Calculated properties

When Ca₂OsH₆ in Fm-3m (-1% biaxial strain in the (110) plane) is calculated with hybrid DFT (HSE06), the calculated band-gap energy is 4.07 eV. We ran HSE06@PBE on a 2D slab of CaSn₃O₄ (remark: doubtful) and found that its electron affinity (EA) is 1.70 eV. When Co₃NiHf₄ in Im-3m is calculated with DFT (PBE), the N(E) within ~0.2 eV of E_F is 0.850 states/eV per atom, the electron spin polarization in an energy window around E_F is 1.25 % and the largest local magnetic moment (spin contribution) is 0.945 Bohr magnetons. Measurements on Rb2Se (cubic, Fm-3m) at ambient pressure find a density of 3.22 g/cm³ (298 K). We ran DFT (PBE) on Rb2Se in P63/mmc (at 0.5 GPa) and found that its cell length a is 5.741 Å, its unit-cell edge length c is 7.682 Å, its ρ_calc is 3.785 g cm⁻³, its mean nearest-neighbour (NN) spacing is 3.487 Å and its first-shell ⟨d⟩ at the Rb site is 3.741 Å. When Al₄PAs₃ in Pmm2 is calculated with LAK, the bulk modulus K is 77 GPa. When TaWSSe₃ in P3m1 (+2.25% biaxial strain in the (0001) plane, other dimensions held) is calculated with DFT (LDA), the calculated band-gap energy is 0.00 eV. We ran DFT (PBEsol) on Mo₆TiPt in Pm-3 and found that its volume is 15.3 Å³ per atom. When LiBiHf2O6 in P4/mmm is calculated with WC (remark: doubtful: it includes the strain energy of another functional's geometry), the ΔE_f is -2.64 eV/atom. When Mn₆TeSe₅ in R32 is calculated with MACE-MPA-0 (machine-learned potential), the ΔE_f is -0.35 eV/atom. We ran DFT (r2SCAN) on OsRuB₄ in Pmm2 (+1% biaxial strain in the (001) plane) and found that its volume is 9.2 Å³ per atom. When CoZnTe₂ in P-3m1 is calculated with rSCAN, the N(E) within ~0.2 eV of E_F is 0.716 states/eV per atom and the mean Fermi speed is 4.202 10⁵ m/s. When Li₂SbOF₅ in P3₁ (-1.6% biaxial strain in the (0001) plane) is calculated with MACE-MPA-0 (machine-learned potential), the energy relative to the unstrained structure is 1.629 meV per atom and the mean in-plane stress σ_∥ (positive = tensile) is -1.446 GPa. We ran GFN1-xTB (tight binding) on Co2PtNiSi4 in Pm (-2% biaxial strain in the (001) plane) (remark: doubtful: it relaxed to a cell whose proportions differ from the given one's by over 8%) and found that its volume is 13.5 Å³ per atom. Measurements on GaAl2N3 (alloy, P63mc) find a refractive index of 2.174 (film, in the basal plane, prism coupling at 632.8 nm). When GaAl₂N₃ in P3m1 is calculated with DFT (PBEsol), the frequency of the lowest Γ-point optical mode (negative values denote imaginary frequencies) is 144.6 cm^-1, the mean clamped-ion dielectric constant is 4.982, the directionally averaged long-wavelength refractive index is 2.232 and the double refraction (n_e − n_o) is -0.004. When InGaAl₂N₄ in P-6m2 (at 6 GPa) is calculated with DFT (PBEsol), the electron band mass is 0.19 m_0. We ran DFT (LDA) on LaNdO3 in P3m1 (+0.8% biaxial strain in the (0001) plane) and found that its cell length a is 3.835 Å, its unit-cell edge length c is 5.863 Å, its ρ_calc is 7.362 g cm⁻³, its mean nearest-neighbour (NN) spacing is 2.351 Å, its minimum distance from O to its nearest neighbors is 2.273 Å and its maximum first-shell O–neighbour separation r_max is 3.050 Å. We ran RPBE on In₂NSb in P3m1 (remark: doubtful: it includes the strain energy of another functional's geometry) and found that its ΔE_f is 0.24 eV/atom. When Mo₃ReS₈ in Imm2 (+0.5% biaxial strain in the (010) plane) is calculated with PBE+D3(BJ), the volume is 17.3 Å³ per atom. We ran PW91 on PdCd₃ in Pm-3m (+3% uniaxial strain along [001]) and found that its calculated band-gap energy is 0.00 eV. We ran DFT (PBEsol) on zinc tin nitride (ZnSnN₂) in R3m (at 10 GPa) and found that its cell length a is 3.320 Å, its unit-cell edge length c is 15.99 Å, its ρ_calc is 6.922 g cm⁻³, its mean nearest-neighbour (NN) spacing is 1.997 Å and its average of the 4 shortest interatomic distances from the Sn site is 2.057 Å. When ScHfCo₂ in Fm-3m is calculated with DFT (PBE), the total magnetic moment per atom is 0.29 μ_B/atom. When AsVSe₄ in P-6m2 is calculated with PBE+D3(BJ) (remark: doubtful), the total DOS at the Fermi energy is 0.288 states/eV per atom. Measurements on Ba2NiWO6 (Fm-3m) find a volume of 13.11 Å³/atom (diffraction). When Ba2NiWO6 in Fm-3m is calculated with DFT (PBEsol), the volume is 12.9 Å³ per atom. We ran SCAN on Sn₂GeSeTe₂ in P-3m1 and found that its frequency of the lowest Γ-point optical mode (negative values denote imaginary frequencies) is -78.70 cm^-1.